crystal  symmetry  case  functional  remark  result  experiment
YNbPd(110)  I4mm, no. 107  film thickness 4.6 Å  DFT (PBE)  -  work function φ 2.35 eV  -
ZrTiS4  Pc  -  DFT (PBE)  -  crystal density 3.908 g/cm^3; avg. NN distance r_NN 2.456 Å; lattice parameter a 6.006 Å; lattice parameter b 6.275 Å; cell length c 6.030 Å; lattice parameter β (conventional cell) 91.23 deg  -
B1 InN  -  neutral missing In atom (v(In)), in the indium-rich limit, using a cell of 32 atoms  PET-OMat-S (machine-learned potential)  -  defect formation enthalpy ΔH_f 3.20 eV  -
rock salt LaSb  -  -  MACE-MPA-0 (machine-learned potential)  -  atomic volume 35.3 Å³ per atom  volume = 34.17 Å³/atom (diffraction)
InGa2As2Sb  P3m1, no. 156  -  PET-OMAD-S (machine-learned potential)  -  atomic volume 26.5 Å³ per atom  -
RbAg4In6  P-6m2, no. 187  Hg substitutional on Ag (Hg(Ag)) (9-fold site), 25% Hg doping  DFT (PBEsol)  -  electronic DOS in a window of about ±0.4 eV centered on the Fermi energy 0.349 states/eV per atom  -
pyrite-type HAlO2(001)  -  film thickness 9.5 Å  HSE06@PBE  -  calculated electronic band gap 6.00 eV  -
M'-type YTaO4  -  neutral missing O atom (v(O)) (4-fold site), 24-atom cell, chemical potentials of the pure elements  MACE-MPA-0 (machine-learned potential)  -  defect formation enthalpy ΔH_f 6.25 eV  -
ordered Hf0.5Ti0.5GeO4  C222, no. 21  -  r2SCAN meta-GGA  doubtful: it includes the strain energy of another functional's geometry  E_form -2.66 eV per atom  -
CaCu5-type LaNi5  -  -  optB88-vdW  -  net spin moment 0.21 μB per atom  -
ordered CdS0.6Se0.2Te0.2(11-20)  R3m, no. 160  film thickness 8.5 Å  DFT (PBE)  doubtful: it includes the strain energy of another functional's geometry  surface energy σ 0.29 J/m^2  -
rock salt ZrN  -  neutral missing Zr atom (v(Zr)), in the zirconium-rich limit, using a cell of 54 atoms  r2SCAN meta-GGA  doubtful  defect formation enthalpy ΔH_f 2.71 eV  -
MnCo3  R-3m, no. 166  -  DFT-LDA  -  electronic DOS in a window of about ±0.4 eV centered on the Fermi energy 1.463 states/eV per atom; spin polarization ratio near the Fermi energy -32.67 %; maximum local spin moment 2.408 μB  Co0.75Mn0.25 (alloy, Fm-3m): ordered moment = 0.6 μB (for Co, average moment)
ordered CsPbBr0.5Cl2.5  I4/mmm, no. 139  -  r2SCAN meta-GGA  -  crystal density 4.173 g/cm^3; avg. NN distance r_NN 3.083 Å; lattice parameter a 8.014 Å; cell length c 11.62 Å; average bond length from Br to its 2 closest atoms 2.967 Å; average bond length from Cl to its 2 closest atoms 2.835 Å  -
Mn2AlB2 MAB phase  Cmmm  Pb substituting for Al, 20% Pb  DFT (PBE)  -  electronic DOS in a window of about ±0.4 eV centered on the Fermi energy 0.621 states/eV per atom; spin polarization ratio near the Fermi energy 12.12 %; net spin magnetisation per cell 4.25 μB; maximum local spin moment 0.498 μB  -
KLaC2O6  Cm  (010) surface, 10.4 Å film  PBE+D4  doubtful: it includes the strain energy of another functional's geometry  surface energy σ 0.45 J/m^2  -
Sr3CrN3  P63/m  (0001) surface, 13.1 Å film  DFT (PBE)  doubtful  surface energy σ 0.62 J/m^2  -
ordered Hf0.5Zr0.5Si0.5Ge0.5O4  I-4, no. 82  -  MACE-MPA-0 (machine-learned potential)  -  stiffness matrix element C44 72.28 GPa; ω_max(Γ) of the simulation cell 791.7 cm⁻¹; mixing energy relative to HfZrGe2O8 and HfZrSi2O8 in the I-4 structure 3.325 meV/atom; ν_H 0.317; polycrystalline longitudinal sound velocity 7.144 km/s; polycrystalline shear wave velocity 3.701 km/s  -
PbSnS2(100)  C2/m, no. 12  film thickness 14.4 Å  DFT (PBEsol)  -  calculated electronic band gap 0.00 eV  bulk PbSnS2 (Pnma): optical gap = 1.05 eV
corundum-type In2O3(0001)  -  film thickness 4.9 Å  RPBE  -  calculated smallest valence-to-conduction band gap at the same k-point 1.222 eV  bulk In2O3 (cubic bixbyite, Ia-3): band gap = 2.9 eV
ordered In0.4Ga0.4Al0.2P  Cm, no. 8  neutral missing P atom (v(P)) (next to 1 Al and 3 In), periodic cell with 30 atoms  DFT (PBE)  doubtful: the moment doesn't fit the electron count, so bands are partly filled on this k-mesh  net spin magnetisation per cell 0.594 μB; maximum local spin moment 0.046 μB  -
TiWO5  Pmc21  neutral O vacancy (site 5 of 5), 28-atom cell  DFT (PBE)  doubtful  net spin magnetisation per cell 0.001 μB; maximum local spin moment 0.001 μB  -
CoCu3  Pm-3m, no. 221  -  SevenNet-0 (machine-learned potential)  -  lowest Γ-point phonon frequency excluding acoustic modes (imaginary reported as negative) 159.2 cm⁻¹  -
La2PtZnGe2  P-6m2, no. 187  neutral missing Ge atom (v(Ge)) (next to 3 Pt), periodic cell with 24 atoms  AM05  -  electronic DOS in a window of about ±0.4 eV centered on the Fermi energy 0.666 states/eV per atom  -
ordered W0.5Mo0.5Si2  P4/mmm, no. 123  -  PET-MAD-S 1.6 (machine-learned potential)  -  atomic volume 13.3 Å³ per atom  -
Ni3Ga4  C2/m, no. 12  -  DFT (PBE)  -  atomic volume 14.8 Å³ per atom  Ni3Ga4 (Ia-3d): volume = 13.27 Å³/atom (diffraction)
NaAgH2F4(010)  C2/m, no. 12  film thickness 7.0 Å  DFT (PBEsol)  -  surface energy σ 0.20 J/m^2  -
ordered GeS0.5Te0.5(010)  Cm, no. 8  film thickness 8.1 Å  DFT (PBEsol)  doubtful: it includes the strain energy of another functional's geometry  surface energy σ 0.39 J/m^2  -
FeAsS(010)  P21/c, no. 14  film thickness 11.2 Å  r2SCAN meta-GGA  doubtful  CBM depth below vacuum 4.70 eV  -
B1 CdO  -  -  DFT-LDA  -  ν_H 0.340; polycrystalline longitudinal sound velocity 5.366 km/s; polycrystalline shear wave velocity 2.642 km/s; elastic-constant Debye temperature T_D 379.9 K  Debye temperature = 255 K (NaCl structure, diffraction, neutral-atom scattering factors, X-ray Debye-Waller factors)
InGa5P6(010)  Cm, no. 8  film thickness 17.5 Å  DFT (PBEsol)  -  ionization energy 5.30 eV  -
ordered AlAs0.5Sb0.5  R3m, no. 160  Zn substitutional on Al (Zn(Al)) (next to 3 As and 1 Sb), 1 of 14 replaced  PET-MAD-S 1.6 (machine-learned potential)  -  energy of substitution 0.55 eV  -